{"compound": "SiC: 4H-SiC with 2 N and 1 Si added, structure 80bd8b", "method": "Our DFT code (PBEsol)", "total energy change from the initial state [eV]": 0.49}
{"compound": "tetragonal CsCaNi4As4", "space_group": "P4/mmm, #123", "method": "PBE", "mean atomic volume [Å3/atom]": 20.2}
{"compound": "NdRh2P2", "space_group": "P4/nmm", "method": "r²SCAN", "crystal density [g/cc]": 8.30, "decomposition energy (negative if stable) [meV/atom]": 6, "D(EF) [per eV per atom]": 0.46}
{"compound": "crystal of AlN with magnesium doping of 10^16 per cm³, thermally annealed at 800 °C following 1400 °C growth at anion share 1 under hydrogen at 10^−1 bar", "method": "Our DFT code (r²SCAN)", "remark": "hydrogen from H2 or its compound with the anion, whichever gives it the lower chemical potential; an upper limit", "log10 of the number of compensating elementary charges per cm³": 12}
{"compound": "hexagonal LaPt6B2", "space_group": "P6/mmm, #191", "method": "r²SCAN", "mean atomic volume [Å3/atom]": 16.9}
{"compound": "tetragonal W2AlB2 (210)", "space_group": "P4/mbm, #127", "method": "RPBE", "RPBE-calculated nitrogen adsorption energy ΔE_N* [eV]": -1.32}
{"compound": "cubic GaN with 20% cubic AlN, doped with 10^16.5 cm⁻³ Mg, grown at 950 °C with anion share 1 and 10^0 bar of hydrogen, annealed at 800 °C", "method": "VASP (PBEsol with hybrid band edges)", "remark": "hydrogen from H2 or its compound with the anion, whichever gives it the lower chemical potential", "EA − EV [eV]": 0.190}
{"compound": "tetragonal ZrVAs (001)", "space_group": "I4/mmm, #139", "method": "learned potential, on a structure that it relaxed and DFT didn't", "OH adsorption energy from relaxation with a machine-learned potential [eV]": -1.40, "CO adsorption energy from relaxation with a machine-learned potential [eV]": -1.08, "OH adsorption energy minus CO adsorption energy, relaxed and evaluated with a machine-learned interatomic potential [eV]": -0.31}
{"compound": "Y5Pd2Cd", "space_group": "I4/mcm", "method": "r²SCAN", "crystal density [g/cc]": 6.14, "decomposition energy (negative if stable) [meV/atom]": 28, "E_coh per atom [eV per atom]": 4.29, "D(EF) [per eV per atom]": 0.99}
{"compound": "orthorhombic Ba2O(CO3)", "space_group": "Fmm2, #42", "method": "r²SCAN", "crystal density [g/cc]": 4.91, "decomposition energy (negative if stable) [meV/atom]": 160, "E_coh per atom [eV per atom]": 5.67}
{"compound": "tetragonal LiHfGe (110)", "space_group": "P4/nmm, #129", "method": "PBE", "surface energy σ [J m-2]": 1.08}
{"compound": "SnSe:Na ([Na] = 10^19.92 cm⁻³, growth temperature 700 °C, anion share 1)", "method": "HSE (33% exact exchange) defect energies in mass action", "remark": "in holes, at the solubility limit", "doping limit in cm⁻³ (log10)": 20.15}
{"compound": "tetragonal La2ON (101)", "space_group": "I41/amd, #141", "method": "r²SCAN", "surface energy σ [J m-2]": 0.99}
{"compound": "cubic Gd4Ru3Pd (110)", "space_group": "Im-3m, #229", "method": "RPBE", "ΔE_ads of undissociated N2 at the RPBE level [eV]": -0.95}
{"compound": "trigonal TlSbO3", "space_group": "P-31c, #163", "method": "vdW-DF3-opt2", "mean atomic volume [Å3/atom]": 17.9, "expt.": "TlSbO3 (P6322): volume 17.40 Å³/atom (diffraction)"}
{"compound": "−0.3%-strained GaIn3Sb4", "method": "golden rule on k·p from HSE with spin-orbit coupling, exact exchange interpolated by composition", "second-order radiative rate coefficient B [10⁻¹⁰ cm³/s]": 0.465}
{"compound": "cubic NaTl2ScF6", "space_group": "Fm-3m, #225", "method": "DD-r²SCANH with spin-orbit coupling", "excess of the smallest direct bandgap over the fundamental bandgap at the DD-r2SCANH level [eV]": 0.00}
{"compound": "tetragonal Ag3Te2", "space_group": "P4/nmm, #129", "system": "element: Ag", "method": "r²SCAN", "mean binding energy of silver atoms occupying interstitial voids [eV per atom]": 0.29, "ΔV/V0 on Ag insertion [%]": 7.3, "inserted Ag per f.u.": 0.5, "E_hull of the Ag-filled phase (that phase excluded from the hull) [meV/atom]": 31}
{"compound": "hexagonal Ti3Mo2Ga3", "space_group": "P63/mcm, #193", "method": "r²SCAN", "magnetic moment per atom [Bohr magnetons per atom]": 0.00}
{"compound": "GaP with 1×10¹⁵ cm⁻³ Be at +0.5% strain", "method": "effective-mass theory with HSE06 parameters and dopant level", "remark": "the next with an even envelope", "ΔE to the next level [meV]": 28.8}
{"compound": "B19 AuCd", "space_group": "Pmma", "system": "(100) surface", "method": "PBE", "surface energy σ [J m-2]": 0.63}
{"compound": "triclinic Ca5YPt2", "space_group": "P-1, #2", "system": "hydrogen in an interstitial position", "method": "r²SCAN", "interstitial hydrogen binding energy [eV]": 0.91, "change in cell volume induced by one extra hydrogen atom [Å³]": -15.7, "net cell magnetic moment change ΔM for one added H atom [μ_B]": 0.00}
{"compound": "trigonal PbO2", "space_group": "P-3m1, #164", "method": "r²SCAN", "mean atomic volume [Å3/atom]": 15.2, "expt.": "PbO2 (P42/mnm): volume 13.87 Å³/atom (diffraction)"}
{"compound": "tetragonal Sc2Pd2Pb", "space_group": "P4/mbm, #127", "method": "PBEsol", "crystal density [g/cc]": 8.92, "D(EF) [per eV per atom]": 0.58}
{"compound": "surface of HS–Si–Si(NH)–CH3 dimers at a strain of +1.5%", "method": "r²SCAN ΔSCF with a full core hole", "Si 2p binding energy shift of the right atom [eV]": 0.55}
{"compound": "Cs2Na3GdO4", "space_group": "Ibam", "method": "r²SCAN", "remark": "the magnetic order is undecided", "magnetic moment per atom [Bohr magnetons per atom]": 0.70}
{"compound": "NbN on nitride planes Al·Al·Al·Al·Ga·Al·Ga·Al·Ga·Al on GaN at +0% strain, In in channel plane 2", "method": "PBEsol", "remark": "planes in order from the GaN", "carrier density per unit area [10¹²/cm²]": 11.7, "mean energy barrier height [eV]": 1.35, "minimum rumpling of a nitride plane [angstrom]": 0.56, "2DEG depth z_2DEG [angstrom]": 3.69, "sub-band splitting [eV]": 0.810}
{"compound": "tetragonal KIr2Sb2 (001)", "space_group": "I4/mmm, #139", "system": "alternate slab termination", "method": "r²SCAN", "surface energy σ [J m-2]": 0.40}
{"compound": "H3C–Si–O–Si–NH2 dimers", "method": "r²SCAN ΔSCF with a full core hole", "oxygen 1s binding-energy shift ΔEB [eV]": -0.86, "Si(2p) core-electron binding energy shift at the left atom [eV]": 1.14}
{"compound": "Ca3LaBi3", "space_group": "R3c", "method": "HSE06", "calculated VBM–CBM gap [eV]": 0.42}
{"compound": "orthorhombic KCaRu4P4", "space_group": "Cmmm, #65", "method": "r²SCAN", "mean atomic volume [Å3/atom]": 18.1}
{"compound": "tetragonal CaCuN (101)", "space_group": "P42/mmc, #131", "method": "r²SCAN", "surface energy σ [J m-2]": 1.26}